At the r2SCAN+SOC level, Si(Ga) in C1 Ga1 Hf2 (R3m) (site fraction 1/7) shows an electronic density of states near the Fermi level (within about 0.4 eV) of 0.308 states/eV per atom. In experiments on Au2 Ca1 (Imma), a = 4.6, b = 7.085, c = 8.055 Å (diffraction, on the paper's own axes). At the DFT-PBEsol level, Au2 Ca1 (Imma) shows a lattice parameter a of 4.585 angstrom, a b lattice parameter of 6.981 angstrom and a c lattice constant of 8.147 angstrom. At the DFT-r2SCAN level, Al3 Ca1 Ge2 Pd1 Sr2 (Amm2) shows an E_f of -0.61 eV atom⁻¹. According to vdW-DF-C09, a (100) slab of Ag5 Au4 In1 (thickness ≈ 7 Å, indices referred to the ordered cell) (remark: doubtful) has an electronic density of states near the Fermi level (within about 0.2 eV) of 0.220 states/eV per atom. According to DFT-r2SCAN, the (100) surface of NaCd2InS4 (I-42m) (15.1 Å film) has a calculated electronic band gap of 1.62 eV. At the DFT-PBEsol level, Cu5 Ni1(100) surface (C2/m) (11.3 Å thin film) shows an E_surf of 1.92 J m-2. At the r2SCAN+D3(BJ) level, Te(Br) in Au1 Br2 Se6 (P-1) (site fraction 1/6) shows an electronic density of states near the Fermi level (within about 0.4 eV) of 0.251 states/eV per atom. According to HISS, ordered In0.625Ga0.375Te (I4/mmm) has an electronic density of states near the Fermi level (within about 0.4 eV) of 0.344 states/eV per atom. At the DFT-r2SCAN level, S(P) (9-fold site) in Ir1 P1 Ti1 (P31m) (site fraction 1/9) shows a lattice parameter a of 6.215 angstrom, a c lattice constant of 3.793 angstrom, a mean distance between the dopant and its 9 nearest neighbours of 2.526 angstrom and a volumetric strain based on volume per atom of 0.806 %. At the TM level, the (110) surface of VSnS4 (Imma) (9.8 Å film) (remark: doubtful: it includes the strain energy of another functional's geometry) shows an E_surf of 0.31 J m-2. At the DFT-r2SCAN level, ordered In0.5Al0.5P(110) surface (I-42d) (6.0 Å thin film) shows an ionization potential of 5.68 eV. At the HSE03 level, Ag2 Ba2 Ca3(110) surface (C2/m) (4.2 Å thin film) shows an electronic density of states near the Fermi level (within about 0.2 eV) of 0.811 states/eV per atom. According to HSE12s, Al1 Zn1 Zr2(010) surface (Amm2) (8.4 Å thin film) (remark: doubtful: it includes the strain energy of another functional's geometry) has an E_surf of 1.87 J m-2. According to DFT-r2SCAN, Cr(V) in F5 Li3 O1 V1 (P1) (site fraction 1/4) (remark: doubtful) has a ΔE_sub of 2.09 eV. According to DFT-PBEsol, La4 Ni3 Pd1 Zn2 (Cm) has an E_f of -0.42 eV atom⁻¹. According to DFT-r2SCAN, Cu(i)^{0} in Ba3 O1 Si1 (Pnma) (40-atom simulation cell, with respect to the elemental phases) (remark: doubtful: a label or description may not fit the structure that was computed) has a defect formation enthalpy ΔHf of 0.97 eV.